Simulation summary

## gas-phase reaction Se(OiPr)2 → Se(OH)(OiPr) + propene
CCSD(T)//PBE0-D3(BJ) results
remark: not checked against measurements
ΔH‡_298K for a single step: 236.0 kJ/mol

## *Ru(C2H5) → *Ru(C2H4) + *H over Ru(10-15)
harmonic transition-state theory on rev-vdW-DF2 results
remark: this method missed its lab check on barriers; the barrier may be too low, as DFT didn't follow the whole path
log10 of the forward rate constant in s⁻¹ at 200 °C: 11.6
log10 of the forward rate constant in s⁻¹ at 300 °C: 12.0
log10 of the forward rate constant in s⁻¹ at 400 °C: 12.2
300 °C reverse rate constant per site at unit coverages, log10(k/s⁻¹): 7.6

## tetragonal (P42/nmc) ZrO2 with Sr on 6.25% of the cation sites and compensating vacancies on 3.12% of the O sites, with the dopants filling adjacent cation planes in turn, normal to the polar phase's c axis, stress-free, Zr30Sr2O62 cell
r2SCAN meta-GGA results
remark: the same calculation in r2SCAN+rVV10 missed its lab check; the tetragonal cell is distorted, and is tetragonal only on average
direction-averaged clamped-strain static permittivity: 32.9
lowest eigenvalue of the clamped static dielectric tensor: 28.5
middle eigenvalue of the static dielectric tensor at fixed strain: 33.7
highest principal component of the static clamped-strain permittivity: 36.5

## tetragonal lead(II) titanate (P4mm), Cu at the Pb position (Cu_Pb), in the growth that favours it most, with chemical potentials relative to the elements of 0 eV for Cu and -1.12 eV for Pb
r2SCAN with HSE06 band edges results
remark: not checked against measurements
formation energy E_f of the defect with charge +1 for a Fermi level at the top of the valence band: 0.02 eV
formation energy E_f of the defect with charge 0 for a Fermi level at the top of the valence band: 0.68 eV
formation energy E_f of the defect with charge -1 for a Fermi level at the top of the valence band: 2.84 eV
formation energy (E_F = E_g/2): 0.68 eV

## gaseous HfCl(OH)3, name: chlorotrihydroxohafnium
binary-encounter-Bethe (BEB) theory on Hartree-Fock orbitals with an ωB97M-V threshold results
remark: not checked against measurements; Hartree-Fock's electronic state may differ from DFT's
peak total electron-impact ionisation cross-section: 12.1 Å²
electron energy at the ionization cross section maximum: 84 eV

## formation of Si(CH3)3 and SiH3Cl from SiCl(CH3)3 and SiH3 via gas-phase abstraction
transition-state theory with Eckart tunneling on PBE0-D3(BJ)//ωB97X-D3(BJ) results
log10 k at 100 °C (high-pressure limit, k in cm³ molecule⁻¹ s⁻¹): -24.8
log10 k at 200 °C (high-pressure limit, k in cm³ molecule⁻¹ s⁻¹): -22.4
log10 k at 300 °C (high-pressure limit, k in cm³ molecule⁻¹ s⁻¹): -20.8
log10 k at 400 °C (high-pressure limit, k in cm³ molecule⁻¹ s⁻¹): -19.6

## interstitial O in a bcc Mo Σ27 (1 -4 1)/(-11 -4 5) asymmetric GB with 35.4° misorientation, site ranked 64 of 87 from the most stable by a learned potential, 0.79 solute atoms per nm²
r2SCAN + Landauer transport results
remark: this method missed its lab check on pure metals' clean boundaries; the solute changed the boundary's structure
increase in resistance-area product over the clean boundary: 0.139 fΩ m²
RA: 1.08 fΩ m²
mean probability of electron backscattering into the (1 -4 1) grain for incidence from that grain: 57.2 %
mean probability of electron backscattering into the (-11 -4 5) grain for incidence from that grain: 56.6 %
specific Landauer conductance (per unit area): 0.5253 ×10¹⁵ S/m²

## antipolar orthorhombic (Pbca) Hf0.5Zr0.5O2 with Ge on 6.25% of the cation sites, clamped to the polar phase's (111) plane at +3% biaxial strain, in its own lowest orientation, one quasi-random Hf15Zr15Ge2O64 cell
r2SCAN+rVV10 results
remark: not checked against measurements
shortest cell edge in the pseudocubic setting: 5.074 angstrom
middle pseudocubic lattice parameter: 5.106 angstrom
max(a_pc, b_pc, c_pc): 5.294 angstrom

## iPrOH adsorbed on bare TiN(111), ending in Ti, coverage 1.08 per nm², reacted: split into C3H7O (on Ti) and H (on Ti), 1 O-H bond opened
rev-vdW-DF2 results
remark: the same calculation in r2SCAN+rVV10 missed its lab check; other products may be lower
reaction energy for chemisorption from the gas, with reaction at the surface (negative = exothermic): -4.35 eV

## YCl3 + Al(CH3)3 → Y(CH3)Cl2 + Al(CH3)2Cl (gas-phase ligand exchange)
r2SCAN-D4//ωB97X-D3(BJ) results
remark: not checked against measurements
ΔH of reaction at 298 K: 64.4 kJ/mol

## the aqueous cleavage of the In-N bond of In(OH)F(H2O)-NHIn(OH)2(H2O) (a cluster model of InN) by HF with H3O⁺, 3 further explicit waters, etchant at 1 mol/L, its parts already together, a path on which the metal first binds the new group
ωB97M-V/C-PCM//B3LYP-D4 results
remark: this method missed its lab check; the metal has fewer neighbors than in many solids, so may react far more easily than its film; the metal may hold too few waters; ωB97M-V's barriers on metals are below measured ones; forms with a further bridge, which can be much lower, were left out
largest free energy barrier at 25 °C measured from the reactants or any preceding minimum: 85.9 kJ/mol
log10 of the Eyring rate constant per bond (s⁻¹) at 25 °C and 1 M preassociated etchant: -2.3

## Ni1 Sc1 Sn1 (P-62m), r2SCAN structure
PBEsol + Boltzmann transport with a constant mean free path results
remark: the same calculation in r2SCAN missed its lab check; so anisotropic that a polycrystal's value can lie far from the mean
apparent charge-carrier density from the modulus of the mean Hall constant at 295 K: 0.397 ×10²² cm⁻³

## reaction W(N(CH3)2)2* + H* → W(N(CH3)2)* + HN(CH3)2* on W(110)
rev-vdW-DF2 results
remark: this method puts whole depositions too far uphill
reaction energy with each species adsorbed separately: 1.60 eV

## Lu-Nb co-doped m-Hf0.5Zr0.5O2 (P21/c), 12.5 cat% Lu and 12.5 cat% Nb, stress-free, one quasi-random Hf12Zr12Lu4Nb4O64 cell
r2SCAN+rVV10 results
remark: not checked against measurements
energy relative to the polar o-phase (Pca2_1): -27.1 meV per formula unit

## amorphous SiO2 with 4.1 OH/nm², (2,4-dimethylpentadienyl)(ethylcyclopentadienyl)ruthenium adsorbed on a full inhibitor layer of bis(dimethylamino)dimethylsilane (bound by SiMe2(NMe2)2 + H* → SiC4H12N* + C2H7N; 2.1 per nm²), less one molecule per cell,, 1.45 nm² cell, gas at 10 Pa
transition-state theory on rev-vdW-DF2//r2SCAN+rVV10 results
remark: not checked against measurements; one patch of a glass that a learned potential made; the reference layer relaxed to a lower form; the slab has a lower form; with estimated vibrations
lg θ_eq for molecular adsorption at 250 °C, with no reactions considered: -8.1

## aqueous half-reaction [Co(OH)(H2O)5]²⁺ + H⁺ + e⁻ ⇌ [Co(H2O)6]²⁺
ωB97M-V/C-PCM//B3LYP-D4 with no outer waters results
remark: the same calculation in ωB97M-V/SMD missed its lab check
E°_red (vs. SHE): 2.68 V

## an extra Mg atom in amorphous Si2N2O, charge 0, mean over cells' lowest sites
DD-PBE0 on r2SCAN geometries results
remark: not checked against measurements; a learned potential made the glass; the guest binds to a flaw of the glass in some cells; the glass settled further in some cells
solution energy relative to an isolated Mg atom: -2.33 eV

## zincblende boron nitride, C at the N position (C_N), charge 0, spin 1/2, about C3v symmetry, nucleus: N with 4 B at 1.53 to 1.58 Å, 2.62 Å from the atom with the most spin, mean of 3 alike
HSE06 hybrid DFT results
principal component of A(¹⁴N) with the smallest absolute value: 1.17 MHz
¹⁴N A-tensor eigenvalue of intermediate magnitude: 1.23 MHz
¹⁴N hyperfine A-tensor eigenvalue with the largest absolute value: 9.40 MHz
core polarisation term of the ¹⁴N isotropic HFCC: -2.43 MHz

## w-AlN with 12.5% of the cation sites occupied by Mg and 12.5% by Zr (dopants in fully substituted c-axis columns), stress-free, Al36Mg6Zr6N48 cell, single domain
HSE06 hybrid DFT results
remark: the same calculation in r2SCAN+rVV10 missed its lab check
piezoelectric tensor component d33: 10.2 pm/V
piezoelectric tensor component d31: -4.0 pm/V
piezoelectric tensor component d15: -2.6 pm/V
film piezoelectric modulus d33,f under substrate clamping, along c: 7.03 pm/V

## gas-phase dissociative electron attachment e⁻ + Ti(CF3)(OMe)3 → Ti(OMe)3 + CF3⁻
PBE0-D3(BJ)//ωB97X-D3(BJ) results
remark: not checked against measurements
thermodynamic threshold energy at 0 K: 0.97 eV

## gas-phase reaction Zn(dmp)2 → Zn(dmp) + dmp, dmp: 3-dimethylaminopropyl
a collision-limit estimate on r2SCAN-D4//PBE0-D3(BJ) results
remark: not checked against measurements
upper bound on log10(k∞/s⁻¹) at 200 °C: -11.1
upper bound on log10(k∞/s⁻¹) at 300 °C: -5.3
upper bound on log10(k∞/s⁻¹) at 400 °C: -1.2

## aqueous oxidation of the Si-Si bond of Si(BH3⁻)(SiH3)(OH)-SiH3 (a cluster model of silicon with boron) by peracetic acid, 3 further explicit waters, etchant at 1 mol/L, one-step oxidation
ωB97M-V/SMD//B3LYP-D4 results
remark: this method missed its lab check
gas-phase electronic energy term in the Gibbs free energy barrier ΔG‡ at 25 °C: -2.3 kJ/mol
ΔΔG‡_solv (continuum model, 25 °C): 49.8 kJ/mol
vibrational zero-point term in the activation Gibbs energy at T = 25 °C: 6.4 kJ/mol
thermal enthalpy component of the free energy barrier at 25 °C: -0.9 kJ/mol
entropy term (-TΔS) of the free energy barrier at 25 °C: 56.5 kJ/mol

## RhAl(110) in the CsCl structure with 8.0 × 10^14 C atoms/cm², deposited at random and then annealed, mean of 2 samples, 100 Å² surface cell
PBEsol + Boltzmann transport results
remark: the same calculation in r2SCAN missed its lab check on pure metals; a wider cell would probably scatter more
diffusivity of surface scattering, 1 - p (0 if perfectly specular): 0.672
one surface's contribution to (ρ − ρ_0)d in a thick film, averaged over all current directions: 18.61 μΩ cm nm
excess resistivity × film thickness per surface, thick-film limit, for current flow along [001]: 23.45 μΩ cm nm
excess resistivity × film thickness per surface, thick-film limit, for current flow along [1-10]: 13.75 μΩ cm nm

## a-In-Zn-O (cation ratio In:Zn = 1:3), O atom (of a hydroxyl; neighbours Zn at 2.05 Å (which has 4 O), Zn at 2.09 Å (4 O), Zn at 2.13 Å (5 O); H at 0.968 Å; 0.97 Å from the defect) at interstitial H (charge +1; as a hydroxyl; nearest metals Zn at 2.3 Å, Zn at 2.4 Å, Zn at 2.5 Å, Zn at 2.6 Å and Zn at 2.7 Å)
HSE06 ΔSCF on r2SCAN geometries results
remark: a learned potential made the glass; without the cell's charged background, about 0.2 eV higher per unit of positive charge
O 1s chemical shift in binding energy, referenced to the average of all O sites in the defect-free film: 1.45 eV

## polar orthorhombic (Pca21) ZrO2 with Ta on 3.12% of the cation sites and N on 1.56% of the anion sites, stress-free, one quasi-random Zr31TaO63N cell, uniform polarization reversal with oxygen crossing the cation planes, through Pbcm
DFT (PBEsol) results
remark: not checked against measurements
energy barrier to polarisation reversal, ΔE_b: 133.1 meV per formula unit
energy of the switched state referenced to the as-built state, dopants staying on the same sites: 3.2 meV per formula unit
½ΔP on switching, c-axis component: 66.2 μC cm⁻²

## bixbyite In2O3 (Ia-3), Ge on In's site next to N on O's site, charge +1, spin 1/2, on the In site with 6 O at a mean 2.18 Å, about C1 symmetry
r2SCAN on HSE06 geometries results
remark: this charge is never the stable one
N↑ − N↓ summed over all Ge atoms: -0.01 electrons
N↑ − N↓ summed over all In atoms: 0.00 electrons
N↑ − N↓ summed over all N atoms: 0.81 electrons
N↑ − N↓ summed over all O atoms: 0.21 electrons

## Al substituting for Hf at the 180° domain wall on (100) in ferroelectric orthorhombic (Pca2_1) HfO2, with the tetragonal pattern kept and the polar layers in register, charge -1, defect at (0, 0, 0) of the non-polar parent's cell, one defect per 51 Å² of wall, wall moving with oxygen staying in its cation tetrahedron
PBEsol on r2SCAN+rVV10 geometries results
remark: not checked against measurements; depends on the cell's width
pristine-wall migration barrier for the same area of wall: 0.321 eV

## SnHBr2 + Br channel of gas-phase SnHBr3 dissociation
r2SCAN-D4//ωB97X-D3(BJ) results
remark: not checked against measurements
bond dissociation energy at 0 K: 3.11 eV

## NbF5 (C2/m)
rev-vdW-DF2 results
remark: has imaginary modes
cell volume per atom: 14.7 Å3/atom
lab value: volume = 14.72 Å³/atom (diffraction)

## zirconium(IV) oxide (P4_2/nmc), Pt at the Zr position (Pt_Zr)
DD-RSH-CAM results
remark: a further charge may be stable
lowest thermodynamically stable charge state: -4 e

## amorphous InGaZnO_x (In/Ga/Zn molar ratio 4/2/3), O atom (bonded to 1 In, 1 Ga and 1 Zn; 3.19 Å from the defect) at an O vacancy holding one H (charge -1; as H on metal; the missing O was bonded to 3 In; nearest metals In at 1.7 Å, In at 2.1 Å, In at 2.3 Å, Ga at 3.0 Å and Zn at 3.1 Å)
r2SCAN meta-GGA results
remark: not checked against measurements; a learned potential made the glass; it may ionize in a larger cell; metals trap two of the electrons, and in HSE06 such forms are almost never as stable as charge +1; without the cell's charged background, about 0.2 eV higher per unit of positive charge; with the core hole its sign may differ
initial-state O 1s core-level shift (CLS) from the mean O binding energy in the defect-free film: -0.13 eV
initial-state O 1s core-level binding energy shift relative to the same atom in the defect-free structure: -0.06 eV

## Ta(NH2)(HI)I4 adsorbed on N-terminated ε-TaN(10-11)
RPBE//rev-vdW-DF2 results
remark: the same calculation in rev-vdW-DF2 missed its lab check; some starts fell apart, so it may be short-lived
formation energy ΔE_f with respect to solid tantalum and gaseous HI, NH3 and H2: -3.95 eV